In experiments on unstrained AgAlSe2 (chalcopyrite, I-42d), the refractive index is 2.47. r2SCAN meta-GGA gives chalcopyrite silver aluminum selenide (+1% [001] uniaxial strain, lateral dimensions fixed) an absorption edge at α = 10 μm⁻¹ of 3.261 eV, a R(589 nm) of 21.73 %, a refractive index at a wavelength of 589 nm of 2.741, an extinction coefficient κ (λ = 589 nm) of 0.116, a refractive index at a wavelength of 193 nm of 2.506 and an extinction coefficient κ (λ = 193 nm) of 1.650.

Experiment gives unstrained CsIO3 (R3m) a band gap of 4.2 eV (powder). HSE06@PBE gives CsIO3 (space group R3m) (-1.6% biaxial strain in the (0001) plane) a calculated band gap of 4.01 eV.

TASK gives CH$_3$F (space group P2$_1$/c, no. 14) (under 4 GPa) (remark: doubtful: the cells may differ in a second way, such as a distortion that only some of them made, so their differences needn't come from the stated change) an electron band mass of 1.11 m0.

N12 gives Sr$_2$Pt$_4$AgP$_3$ (space group P-4m2, no. 115) a calculated band gap of 0.00 eV.

r2SCAN meta-GGA gives Gd$_3$Ag$_3$Si$_2$Ge (space group P-62m, no. 189) a net magnetization of 2.35 Bohr magnetons per atom.

CHGNet 0.3.0 (machine-learned potential) gives cesium hexafluororhenate(IV) (space group P-3m1, no. 164) ((0001) plane strained biaxially by +1.5%) an E$_{strained}$ − E$_{unstrained}$ of 0.908 meV atom⁻¹ and a half-trace of the in-plane stress tensor (compression negative) of 0.457 GPa.

r2SCAN meta-GGA gives CaZn2O3 (space group Immm) a calculated band gap of 1.83 eV.

optB88-vdW predicts that Co$_3$Ni (space group P6$_3$/mmc, no. 194) has an electronic density of states near the Fermi level (within about 0.2 eV) of 0.680 states/eV per atom, a spin polarisation of the electronic states near the Fermi level of -54.48 % and a largest on-site spin moment of 1.571 μB.

DFT-LDA gives scandium oxyiodide (space group C2/m, no. 12) ((100) plane strained biaxially by -3%) an electron band mass of 1.48 m0.

AM05 gives MgNi$_6$Ga (space group P4/mmm, no. 123) (lattice parameters set to MgPt$_6$Ga values) a net magnetization of 0.27 Bohr magnetons per atom.

DSH predicts that KSeO$_4$ (space group P-1, no. 2) (uniaxial strain ∥ [100]: +2.25%) has a calculated band gap of 9.14 eV.

HSE06 hybrid DFT gives MgHg$_3$Se$_3$Te (space group Amm2, no. 38) a calculated band gap of 0.41 eV.